Calculated properties

Formula, Space group, System, Functional, Remark, Result, experiment
α-CsPbBr3, -, (001) plane strained biaxially by +0.75%, AM05, -, CBM effective mass 0.21 m₀, -
Hf4 N7 Ti3, C2/m, -, PET-OMAD-S (machine-learned potential), -, B_0 258 GPa, -
SrMn2As2, P-3m1, -0.8% biaxial strain in the (0001) plane, BLYP, -, net spin moment 0.00 μ_B/atom, -
Cd1 S1 Se1 Sn1, P4/mmm, pressurized to 3 GPa, PBE, -, a 4.054 Å; cell parameter along the c axis 5.612 Å; ρ_calc 6.162 g/cm3; average nearest-neighbor distance 2.806 Å; minimum first-shell coordination distance d_min of Sn 2.806 Å; first-shell Sn bond distance (max.) 2.866 Å, -
Hf1 Re1 Se4, P2/m, pressurized to 4 GPa, PBE+D3(BJ), -, a 5.890 Å; b 3.401 Å; cell parameter along the c axis 5.839 Å; ρ_calc 9.663 g/cm3; average nearest-neighbor distance 2.552 Å; mean Re-site bond distance (CN = 6) 2.540 Å, -
ordered Li4Si0.5Ge0.5O4, Amm2, -0.8% [010] uniaxial strain, GLLB-SC, doubtful, directionally averaged hole effective mass (harmonic mean) 2.894 m₀, -
Pt1 W3, Pm-3m, at the lattice parameters of Ni3Pt, MACE-MPA-0 (machine-learned potential), -, B_0 771 GPa, -
Ge1 Nb1 Sb1, P4/nmm, -1.5% [110] uniaxial strain, SevenNet-0 (machine-learned potential), -, mean atomic volume 19.3 Å^3/atom, -
Al1 La6 Mg1, P4/mmm, +2% [001] uniaxial strain, PBEsol, -, N(E) within ~0.2 eV of E_F 1.307 states/eV per atom; elastic strain energy 1.651 meV atom⁻¹; tension-positive uniaxial stress 0.841 GPa, -
ordered Cs0.5Rb0.5Cl, P-3m1, (0001) plane strained biaxially by +3%, PBEsol, without LO-TO splitting, highest phonon wavenumber at q = 0 (without LO–TO splitting) 134 cm⁻¹, -
monoclinic Ni4B3, -, (001) plane strained biaxially by +2%, r2SCAN, -, N(E) within ~0.4 eV of E_F 0.423 states/eV per atom; elastic strain energy 9.252 meV atom⁻¹; average of the two in-plane principal stresses (tension taken as positive) 8.573 GPa, -
NbSTe, P-6m2, P-6m2 order with 30% unlike pairs, LDA, -, calculated band-gap energy 0.00 eV, -
Co1 O6 Sr2 V1, P4/mmm, pressurized to 16 GPa, PBEsol, doubtful, net spin moment 0.16 μ_B/atom, -
Al1 As1 P1 Sb1, R3m, -, PBE, -, ΔE_f -0.09 eV/atom, -
Co3 Cu3 Pt2, P4mm, -, LDA, -, net spin moment 0.68 μ_B/atom, -
B1 In1 Sb2, P-4m2, -, PBEsol, doubtful, N(E) within ~0.2 eV of E_F 0.126 states/eV per atom, -
ordered W0.5Mo0.5O3, P4cc, -, PBEsol, -, mean atomic volume 13.4 Å^3/atom, -
PbCuSe2, P4/mmm, -, r2SCAN, -, mean atomic volume 23.2 Å^3/atom, -
Ta2O5, I4/mmm, at 10 GPa, PBE, -, a 5.237 Å; cell parameter along the c axis 9.099 Å; ρ_calc 5.880 g/cm3; average nearest-neighbor distance 1.876 Å; minimum first-shell coordination distance d_min of O 1.842 Å; first-shell O bond distance (max.) 1.902 Å, "Ta2O5 (α, tetragonal) at ambient pressure: density 8.53 g/cm³ (X-ray)"
Nd2CuO4, I4/mmm, +4.5% uniaxial strain along [100], PET-OMat-S (machine-learned potential), -, elastic strain energy 12.05 meV atom⁻¹; tension-positive uniaxial stress 6.196 GPa, -
C2 Hf3 N3 Si1 Zr3, Cm, (001) plane strained biaxially by +0.8%, PET-OMat-S (machine-learned potential), -, elastic strain energy 2.011 meV atom⁻¹; average of the two in-plane principal stresses (tension taken as positive) 2.902 GPa, -
auricupride (AuCu3), -, +2% [001] uniaxial strain, r2SCAN, without LO-TO splitting, highest phonon wavenumber at q = 0 (without LO–TO splitting) 222 cm⁻¹, -
Hf1 O8 Ti2 V1, Pmmm, +1% [001] uniaxial strain, PBE, "doubtful: the average over energy may be far from the value at the Fermi level itself, and can even change the other way", N(E) within ~0.4 eV of E_F 0.250 states/eV per atom, -
ordered NiGe0.5Si0.5, Pmc2_1, shear strain of +4.5% between the [010] and [001] directions, PBE, -, N(E) within ~0.2 eV of E_F 0.308 states/eV per atom; elastic strain energy 9.403 meV atom⁻¹; shear component of the stress tensor 5.131 GPa, -
inverse spinel MgGa2O4, Imma, -, SevenNet-l3i5 (machine-learned potential), -, mean atomic volume 10.5 Å^3/atom, -
Ba1 H1 I1, P4/nmm, -, PBE, -, directionally averaged hole effective mass (harmonic mean) 0.683 m₀, -
Fe1 H6 Mg1 Pb1, F-43m, pressurized to 8 GPa, PBEsol, doubtful, directionally averaged hole effective mass (harmonic mean) 1.881 m₀, -
Hf1 O9 Sr3 Zr2, Cmmm, -, SevenNet-l3i5 (machine-learned potential), -, ΔE_f -3.25 eV/atom, -
Hf1 O4 Si1, P2, -2.25% [010] uniaxial strain, PBEsol, -, mean atomic volume 18.5 Å^3/atom, unstrained Hf1 O4 Si1 (I41/amd): volume 10.73 Å³/atom (diffraction)
C2 Si1 Ta1, P3m1, -, r2SCAN, -, N(E) within ~0.2 eV of E_F 0.454 states/eV per atom; avg. Fermi velocity v_F 3.403 10⁵ m/s, -
β-Si3N4, P6_3/m, (11-20) plane strained biaxially by +1%, PBEsol, -, mean atomic volume 10.6 Å^3/atom, "unstrained Si3N4 (P63/m): volume 10.39 Å³/atom (200 K, diffraction)"
S1 Se3 V1 W1, P3m1, at the lattice parameters of WMoSSe3, PBE, -, N(E) within ~0.2 eV of E_F 0.172 states/eV per atom; spin polarization around the Fermi energy -23.53 %; highest spin moment of any atom 1.199 μB, -